Simulation summary

[SevenNet-0 (machine-learned potential)] Y3RuNi2 in #123 (remark: without LO-TO splitting): highest Γ-point phonon frequency = 189 cm-1
[PBEsol] KBrF2 in #194, cell parameters taken from RbBrF2 (remark: without LO-TO splitting): highest Γ-point phonon frequency = 495 cm-1
[HSE06] gamma-TiCu in #129, +3% (110) biaxial strain (remark: without LO-TO splitting): highest Γ-point phonon frequency = 302 cm-1
[r2SCAN] InGaAlP3 in #36 (remark: without LO-TO splitting): highest Γ-point phonon frequency = 435 cm-1
[r2SCAN] B2NP in #160, +4.5% (10-10) biaxial strain (remark: without LO-TO splitting): highest Γ-point phonon frequency = 918 cm-1
[HSE06+D3] H4SnNCl3 in #146 (remark: without LO-TO splitting): highest Γ-point phonon frequency = 3469 cm-1
[PBEsol] RbCuTe in #194 (remark: without LO-TO splitting): highest Γ-point phonon frequency = 180 cm-1
[r2SCAN] CuAl3P2Se2 in P-4m2 (remark: without LO-TO splitting): highest Γ-point phonon frequency = 455 cm-1
[r2SCAN] Sr3Hf2PbO9 in #164 (remark: without LO-TO splitting): highest Γ-point phonon frequency = 845 cm-1
[PBEsol] LiSrCuF6 in #149, under uniaxial strain of +2.25% in the [1-100] direction, other dimensions fixed (remark: without LO-TO splitting): highest Γ-point phonon frequency = 487 cm-1
[PET-OMat-S (machine-learned potential)] MgCd4Te5 in #119, -1% (001) biaxial strain (remark: without LO-TO splitting): highest Γ-point phonon frequency = 262 cm-1
[r2SCAN] YZrF6 in #225, cell parameters taken from ScZrF6 (remark: without LO-TO splitting): highest Γ-point phonon frequency = 659 cm-1
[LDA] K2TlCl3 in #71, +1% (100) biaxial strain (remark: without LO-TO splitting): highest Γ-point phonon frequency = 165 cm-1
[r2SCAN] B20 nickel monosilicide, uniaxially strained by +2.4% along [111] (remark: without LO-TO splitting): highest Γ-point phonon frequency = 387 cm-1; vs measured: NiSi (Pnma): highest zone-centre phonon = 398 cm⁻¹ (film, Raman scattering at room temperature)
[PET-MAD-S 1.6+D3(BJ) (machine-learned potential)] CaZn3SeTe3 in #160 (remark: without LO-TO splitting): highest Γ-point phonon frequency = 235 cm-1
[r2SCAN] ZrTiW2Si2 in #99 (remark: without LO-TO splitting): highest Γ-point phonon frequency = 398 cm-1